First-principles data

ordered GdI0.5Cl2.5 in Pm | Boltzmann equation in the hybrid HSE06+D3 (remark: without scattering by spins) | max/min LTC anisotropy at 300 K (DFT-HSE06 + BTE) 2.89 | lowest principal lattice thermal conductivity (LTC) at 300 K from an HSE06 phonon BTE calculation 0.72 W/m·K | κl,avg (HSE06, T = 300 K) 1.28 W/m·K
V2SiO5 in I4_1/amd | Boltzmann equation in the hybrid HSE06 (remark: without scattering by spins) | max/min LTC anisotropy at 300 K (DFT-HSE06 + BTE) 2.16 | lowest principal lattice thermal conductivity (LTC) at 300 K from an HSE06 phonon BTE calculation 8.46 W/m·K | direction-averaged lattice thermal conductivity κ_lat at 300 K from the HSE06 phonon BTE 15.00 W/m·K | average lattice thermal conductivity at 300 K for a grain size of 20 nm (HSE06) 7.38 W/m·K
Bi2O2(C4O4) in C2/m | Boltzmann equation in the hybrid HSE06+D3 | max/min LTC anisotropy at 300 K (DFT-HSE06 + BTE) 4.56 | relative coherence contribution to the lattice thermal conductivity at 300 K (HSE06) 11.36 % | average frequency-normalised phonon broadening at 300 K at the HSE06 level 5.3 % | lowest principal lattice thermal conductivity (LTC) at 300 K from an HSE06 phonon BTE calculation 0.81 W/m·K | direction-averaged lattice thermal conductivity κ_lat at 300 K from the HSE06 phonon BTE 2.39 W/m·K
Gd3ScO6 in Cmc21 | Boltzmann equation in the hybrid HSE06 (remark: without scattering by spins) | max/min LTC anisotropy at 300 K (DFT-HSE06 + BTE) 1.49 | lowest principal lattice thermal conductivity (LTC) at 300 K from an HSE06 phonon BTE calculation 2.81 W/m·K | κl,avg (HSE06, T = 300 K) 3.34 W/m·K
BaSr2Y2Cu2PtO10 in Cm | Boltzmann equation in the hybrid HSE06 (remark: without scattering by spins) | max/min LTC anisotropy at 300 K (DFT-HSE06 + BTE) 1.58 | lowest principal lattice thermal conductivity (LTC) at 300 K from an HSE06 phonon BTE calculation 1.53 W/m·K | κl,avg (HSE06, T = 300 K) 2.09 W/m·K
BeCdGe2As4 in I-42m | Boltzmann equation in the hybrid HSE06 (remark: k-mesh untested) | max/min LTC anisotropy at 300 K (DFT-HSE06 + BTE) 1.42 | lowest principal lattice thermal conductivity (LTC) at 300 K from an HSE06 phonon BTE calculation 13.53 W/m·K | κl,avg (HSE06, T = 300 K) 17.3 W/m·K
CaGd2Te4 in P2/m | Boltzmann equation in the hybrid HSE06 (remark: without scattering by spins) | max/min LTC anisotropy at 300 K (DFT-HSE06 + BTE) 2.19 | smallest eigenvalue of the HSE06 κl tensor at 300 K 1.44 W/m·K | direction-averaged lattice thermal conductivity κ_lat at 300 K from the HSE06 phonon BTE 2.40 W/m·K
Y2Cu2Se in R-3m | Boltzmann equation in the hybrid HSE06 (remark: without scattering by electrons; metallic, and in good metals electrons carry most of the heat; the lattice part leaves out scattering by electrons, so may be too high) | max/min LTC anisotropy at 300 K (DFT-HSE06 + BTE) 1.70 | lowest principal lattice thermal conductivity (LTC) at 300 K from an HSE06 phonon BTE calculation 1.86 W/m·K | κl,avg (HSE06, T = 300 K) 2.73 W/m·K
InGaO2 in R-3m | Boltzmann equation in the hybrid HSE06 (remark: without scattering by electrons, k-mesh untested; metallic, and in good metals electrons carry most of the heat; the lattice part leaves out scattering by electrons, so may be too high) | max/min LTC anisotropy at 300 K (DFT-HSE06 + BTE) 1.72 | lowest principal lattice thermal conductivity (LTC) at 300 K from an HSE06 phonon BTE calculation 12.12 W/m·K | direction-averaged lattice thermal conductivity κ_lat at 300 K from the HSE06 phonon BTE 17.91 W/m·K | average lattice thermal conductivity at 300 K for a grain size of 20 nm (HSE06) 6.66 W/m·K
schafarzikite-type MnSb2O4 | Boltzmann equation in the hybrid HSE06 (remark: without scattering by spins) | max/min LTC anisotropy at 300 K (DFT-HSE06 + BTE) 1.64 | lowest principal lattice thermal conductivity (LTC) at 300 K from an HSE06 phonon BTE calculation 1.95 W/m·K | κl,avg (HSE06, T = 300 K) 2.4 W/m·K
CaLaCoNbO6 in Pc | Boltzmann equation in the hybrid HSE06 (remark: without scattering by spins) | max/min LTC anisotropy at 300 K (DFT-HSE06 + BTE) 1.20 | lowest principal lattice thermal conductivity (LTC) at 300 K from an HSE06 phonon BTE calculation 2.44 W/m·K | κl,avg (HSE06, T = 300 K) 2.75 W/m·K
stishovite (SiO2) | Boltzmann equation in the hybrid HSE06 | max/min LTC anisotropy at 300 K (DFT-HSE06 + BTE) 1.85 | lowest principal lattice thermal conductivity (LTC) at 300 K from an HSE06 phonon BTE calculation 67.80 W/m·K | average frequency-normalised phonon broadening at 300 K at the HSE06 level 0.5 % | direction-averaged lattice thermal conductivity κ_lat at 300 K from the HSE06 phonon BTE 87.10 W/m·K [observed: thermal conductivity 80 W/(m K) (single crystal, 295 K, time-domain thermoreflectance)]